DFT results

* La2Ti2SiO9 (C2/m): r2SCAN unit cell dimension a 17.03 Å, unit-cell parameter b 5.745 Å, lattice parameter c 7.660 Å, lattice angle β of the conventional cell 111.1 deg [measured: a = 17.029, b = 5.742, c = 7.631 Å (diffraction structure determination, on the paper's own axes)]
* Cd5HgSe4Te2 (Cm), As-on-Te substitution (As_Te) (next to 3 Cd and 1 Hg), 1 in every 6 substituted: optB88-vdW (remark: doubtful: it includes the strain energy of another functional's geometry) substitution energy 1.18 eV
* FeCo2Pt (I-4m2), (100) facet, film 3.6 angstroms in thickness: BEEF-vdW work function φ 4.86 eV
* tetragonal LaVO4 (I41/amd), Sc substituting for V, 1 in 6: HSE06 calculated largest spacing between adjacent energy levels near the Fermi level 3.304 eV, calculated electronic gap between occupied and empty levels 0.000 eV, largest atomic spin magnetic moment 0.393 μB [measured: undoped LaVO4 (monoclinic monazite, P21/c): band gap = 3.4 eV (powder, 300 K, diffuse reflectance)]